First-principles data

Compound  Symmetry  Case  Theory  Result  observed
α-cristobalite SiO2  P43212  -  MACE-MPA-0+D3(BJ) (machine-learned potential)  volume 14.0 Å³ per atom  volume 14.35 Å³/atom (diffraction)
MgZnO2  P-4m2  Ag substituting for Zn, 1 in 8  LDA  calculated widest gap near the Fermi level 1.484 eV; calculated gap between filled and empty levels 0.000 eV  MgZnO2 (alloy, P63mc): band gap 4.5 eV (film)